HfTiO4 (P4/nmm); LAK (remark: doubtful: it includes the strain energy of another functional's geometry); formation enthalpy -3.46 eV/atom [experiment: HfTiO4 (orthorhombic alpha-PbO2 type, disordered, Pbcn): formation enthalpy -2034 kJ/mol (powder, 298 K, oxide-melt solution calorimetry with tabulated oxide enthalpies)]
C16H48Ge4In2P2 (P-1, No. 2); r2SCAN+D3(BJ); formation enthalpy -0.17 eV/atom
In4Al3As6Sb (R3m); vdW-DF-cx (remark: doubtful: it includes the strain energy of another functional's geometry); formation enthalpy -0.26 eV/atom
BrPdS (C2/m, No. 12); r2SCAN+rVV10; formation enthalpy -0.51 eV/atom
SiZr (Cmmm, No. 65); LAK; formation enthalpy -0.47 eV/atom [experiment: SiZr (FeB type, Pnma): formation enthalpy -37 kcal/mol (298 K)]
ordered Ba0.25Sr0.75HfO3 (Amm2, No. 38); PBEsol; formation enthalpy -3.48 eV/atom
AuCu2PdSn2 (P4/nmm, No. 129); LDA (remark: doubtful: it includes the strain energy of another functional's geometry); formation enthalpy -0.19 eV/atom
C11H20P2O3 (P1); LDA (remark: doubtful: it includes the strain energy of another functional's geometry); formation enthalpy -0.32 eV/atom
Ag2HgSnSe2Te2 (C2); PBEsol; formation enthalpy -0.15 eV/atom
Ba3Mn2FeO9 (P3m1); TM (remark: doubtful: it includes the strain energy of another functional's geometry); formation enthalpy -2.27 eV/atom
Pb5S7Sn2 (Immm, No. 71); r2SCAN; formation enthalpy -0.59 eV/atom
ordered GaTe0.25S0.75 (Pm, No. 6), ordered P1 structure with 39% unlike-atom pairs; PBEsol+D3(BJ) (remark: doubtful: it includes the strain energy of another functional's geometry); formation enthalpy -0.60 eV/atom
CoNiSi2Zr2 (C2/m, No. 12); r2SCAN; formation enthalpy -0.81 eV/atom
Ge2SSe3 (Cm); r2SCAN+rVV10 (remark: doubtful: it includes the strain energy of another functional's geometry); formation enthalpy -0.30 eV/atom
BaYSe2H (P4/mmm); PBEsol; formation enthalpy -1.57 eV/atom
BiMn2Sb3 (Fmm2, No. 42); HSE06 (remark: doubtful: it includes the strain energy of another functional's geometry); formation enthalpy 0.02 eV/atom
AgNi2Sc4Zn (R-3m, No. 166); HSE06; formation enthalpy -0.37 eV/atom
FeIr3 (I4/mmm, No. 139); TM; formation enthalpy -0.05 eV/atom
B2C2Lu (P4/mbm, No. 127); revTPSS (remark: doubtful: it includes the strain energy of another functional's geometry); formation enthalpy -0.54 eV/atom
MnNi5 (Cmmm, No. 65); BEEF-vdW (remark: doubtful: it includes the strain energy of another functional's geometry); formation enthalpy -0.06 eV/atom
TaAs2 (C2/m); LDA (remark: doubtful: it includes the strain energy of another functional's geometry); formation enthalpy -0.50 eV/atom
CrGe4Ti3 (R-3m, No. 166); LDA (remark: doubtful: it includes the strain energy of another functional's geometry); formation enthalpy -0.34 eV/atom
CaGeLa2O6 (R-3, No. 148); PBEsol; formation enthalpy -2.98 eV/atom
Sr2HfPtO6 (C2/m); HSE06; formation enthalpy -2.59 eV/atom
ordered Cs0.25Rb0.25K0.5CaP (I4mm, No. 107); PBEsol; formation enthalpy -0.80 eV/atom
Tl2PdS2 (Cmc21); TPSS (remark: doubtful: it includes the strain energy of another functional's geometry); formation enthalpy -0.30 eV/atom
Bi4LiO14Sb3 (C2/c, No. 15); r2SCAN; formation enthalpy -1.55 eV/atom
As2CuRb5 (R-3m, No. 166); LDA (remark: doubtful: it includes the strain energy of another functional's geometry); formation enthalpy -0.31 eV/atom
ordered In0.25Ga0.75P0.5As0.5 (Cm, No. 8); PBEsol+D3(BJ) (remark: doubtful: it includes the strain energy of another functional's geometry); formation enthalpy -0.26 eV/atom
C3I3N3 (R-3c, No. 167); r2SCAN+D3(BJ) (remark: doubtful: it includes the strain energy of another functional's geometry); formation enthalpy 0.18 eV/atom [experiment: CNI (R3m): formation enthalpy 39.71 kcal/mol, or 0.574 eV/atom (298 K)]
AgInS (Ima2, No. 46); rev-vdW-DF2 (remark: doubtful: it relaxed to a cell whose proportions differ from the given one's by over 8%); formation enthalpy -0.16 eV/atom
Ag2O (P42/mnm, No. 136); HSE06 (remark: doubtful: it includes the strain energy of another functional's geometry); formation enthalpy 0.07 eV/atom [experiment: Ag2O (cubic, Pn-3m): formation enthalpy -31 kJ/mol (298 K)]